We ran r2SCAN on ZrSn₃O₈ [P4̄2₁m] and found that its magnetization M is 0.00 μ_B/atom.
We ran HSE06 on In3W4Se11 [P-3] and found that its computed bandgap energy is 1.44 eV.
When the (01-15) surface of CsRb3Lu4O8 [R-3m] is calculated with r2SCAN, the surface formation energy is 0.68 J m⁻².
When the (100) surface of CaGeO3 wollastonite [P-1] (slab: large) is calculated with the study of adsorption in HSE06 (starting from r²SCAN's structures), the adsorption energy E_ads of OH calculated with the HSE06 hybrid functional is 2.16 eV.
We ran r2SCAN on a (0 1 0) slab of MgCdZn₃O₅ [P2₁/c] and found that its surface formation energy is 0.78 J m⁻².
When BiAl₃Te₆ [C2/m] is calculated with r²SCAN+rVV10, the mean atomic volume is 33.1 Å³ per atom.
When the (11-21) surface of Cu2SiO3 [P63/mmc] is calculated with r2SCAN (remark: perhaps lowered by a distortion), the surface formation energy is 0.65 J m⁻².
We ran HSE06 on In2Ta3HSe6 [P-3c1] and found that its computed bandgap energy is 0.00 eV.
We ran r²SCAN+U on Ba2HfO4 [I4/mmm] and found that its ΔEf is -3.51 eV per atom.
When a neutral Lu-site vacancy in LuAlO₃ [Ia3̄] is calculated with r2SCAN, the vacancy-induced Δμ_tot is 3 μ_B.
We ran r2SCAN on a dilute O solute in Sc4TaC4 [C2/m] and found that its ΔV per O-for-C substitution is -4.1 Å^3.
When Sc₆Rh₈Pb₃ [P3̄m1] is calculated with r2SCAN, the magnetization M is 0.00 μ_B/atom.
When TaMo₃C₄ [P6₃/mmc] is calculated with r2SCAN, the density ρ is 10.18 g/cc, the cohesive energy Ec is 7.16 eV per atom and the DOS at EF is 0.243 per eV per atom.
When Cu₂Al₂Te₃Se [C2] is calculated with HSE06, the computed bandgap energy is 2.06 eV.
When CsRh₄Pd₆Zn₄As₄ [I4/mmm] is calculated with r²SCAN+rVV10, the magnetization M is 0.00 μ_B/atom.
We ran HSE06 on Rb₄Nb₄SbO₆(B₂O₅)₃(BO₃) [P1] and found that its computed bandgap energy is 4.68 eV.
We ran r2SCAN on Na3CdSbO5 [P-1] and found that its mean atomic volume is 12.3 Å³ per atom.
When Ba₂NI [R3̄m] is calculated with r²SCAN+rVV10, the density ρ is 5.52 g/cc and the cohesive energy Ec is 3.99 eV per atom.
When Au₂InAl₂Sn [Cmc2₁] is calculated with r2SCAN, the shear modulus μ is 48 GPa and the modulus of elasticity in tension is 123 GPa.
When Ba₄AgMo₅O₂₀ [P1̄] is calculated with r²SCAN+U, the mean atomic volume is 16.2 Å³ per atom.
When Cu₅Mg₉BeAl₅Te₂₀ [I4̄] is calculated with r²SCAN+rVV10, the mean atomic volume is 29.5 Å³ per atom.
We ran r2SCAN on TiSnTe [P4/nmm] and found that its density ρ is 7.24 g/cc, its signed distance to the hull of all other phases (positive above) is 125 meV per atom, its cohesive energy Ec is 3.85 eV per atom and its DOS at EF is 0.36 per eV per atom.
We ran r2SCAN on CsRbTlAlO₄ [I4̄] and found that its signed distance to the hull of all other phases (positive above) is 60 meV per atom.
When Co₂Sb₃As₃ [R3̄] is calculated with r²SCAN+rVV10, the shear modulus μ is 79 GPa and the modulus of elasticity in tension is 192 GPa.
We ran HSE06 on Pt₂MoP₇F₂₄ [R3m] and found that its computed bandgap energy is 1.91 eV.
When TiW₂Si₃O₁₄ [C2] is calculated with r2SCAN, the ΔEf is -2.71 eV per atom.
We ran HSE06 on InGaSb₂ [Pna2₁] and found that its magnetization M is 0.00 μ_B/atom.
When CaUO4 [Cmmm] is calculated with r2SCAN, the ΔEf is -3.41 eV per atom. In experiments on CaUO4 (R-3m), the formation enthalpy is -1998.3 kJ/mol (298 K).
When cubic Laves phase ZrCo₂ is calculated with r2SCAN, the mean atomic volume is 14.0 Å³ per atom. Experiment gives it a volume of 13.89 Å³/atom (diffraction).
When NaU₂N₃ [P6₃/mmc] is calculated with r2SCAN, the site magnetic moment (max.) is 1.14 μ_B, the saturation magnetic polarisation Js is 0.00 T and the energy advantage of parallel spin alignment over the best alternative arrangement is -15 meV per magnetic atom.
We ran r²SCAN+rVV10 on RbY3Hf2O9 [P21] and found that its mean atomic volume is 14.0 Å³ per atom.
When GdSc₁₅O₂₄ [R3̄] is calculated with r2SCAN (remark: the magnetic order is undecided), the site magnetic moment (max.) is 6.83 μ_B, the saturation magnetic polarisation Js is 0.17 T and the energy advantage of parallel spin alignment over the best alternative arrangement is 0.0 meV per magnetic atom.